{"compound": "monoclinic Sr₄P₂ClBr", "space_group": "No. 10", "method": "DFT-r2SCAN", "remark": "without LO-TO splitting", "highest-frequency Γ mode without LO–TO splitting [cm^-1]": 270}
{"compound": "PdTe2", "space_group": "P-3m1", "system": "-2.25% uniaxial strain along [0001]", "method": "DFT-HSE06", "remark": "without LO-TO splitting", "highest-frequency Γ mode without LO–TO splitting [cm^-1]": 187}
{"compound": "tetragonal Y₂ZrZn", "space_group": "No. 99", "method": "MACE-MPA-0 (machine-learned potential)", "remark": "without LO-TO splitting", "highest-frequency Γ mode without LO–TO splitting [cm^-1]": 140}
{"compound": "cubic NiCuIn", "space_group": "No. 216", "method": "DFT-PBEsol", "remark": "without LO-TO splitting", "highest-frequency Γ mode without LO–TO splitting [cm^-1]": 226}
{"compound": "rhombohedral ZnSe (zinc monoselenide)", "space_group": "No. 160", "method": "DFT-PBEsol", "remark": "without LO-TO splitting", "highest-frequency Γ mode without LO–TO splitting [cm^-1]": 235, "measured": "ZnSe (zinc blende, F-43m): highest zone-centre phonon 205 cm⁻¹ (powder, 300 K, Raman scattering)"}
{"compound": "rock-salt zinc monoxide", "system": "+0.5% uniaxial strain along [001]", "method": "DFT (LDA)", "remark": "without LO-TO splitting", "highest-frequency Γ mode without LO–TO splitting [cm^-1]": 252, "measured": "ZnO (P63mc): highest zone-centre phonon 552 cm⁻¹ (the silent B1 mode, at 10 K, by inelastic neutron scattering, on a single crystal)"}
{"compound": "Nb2VC3", "space_group": "P4/mmm", "method": "PET-OMat-S (machine-learned potential)", "remark": "without LO-TO splitting", "highest-frequency Γ mode without LO–TO splitting [cm^-1]": 728}
{"compound": "KBaBiWO6", "space_group": "F-43m", "method": "DFT-PBEsol", "remark": "without LO-TO splitting", "highest-frequency Γ mode without LO–TO splitting [cm^-1]": 841}
{"compound": "tetragonal Li₂GeMoN₄", "space_group": "No. 82", "method": "MACE-MPA-0 (machine-learned potential)", "remark": "without LO-TO splitting", "highest-frequency Γ mode without LO–TO splitting [cm^-1]": 798}
{"compound": "rhombohedral WMoO₆", "space_group": "No. 160", "system": "+2% uniaxial strain along [0001], other dimensions held", "method": "DFT-PBEsol", "remark": "without LO-TO splitting", "highest-frequency Γ mode without LO–TO splitting [cm^-1]": 1023}
{"compound": "tetragonal Ti₃Zn₂Ga", "space_group": "No. 123", "system": "+1.5% biaxial strain in the (001) plane", "method": "HISS", "remark": "without LO-TO splitting", "highest-frequency Γ mode without LO–TO splitting [cm^-1]": 254}
{"compound": "rhombohedral B₄PAs₂Sb", "space_group": "No. 160", "system": "+1% biaxial strain in the (11-20) plane", "method": "DFT-HSE06", "remark": "without LO-TO splitting", "highest-frequency Γ mode without LO–TO splitting [cm^-1]": 782}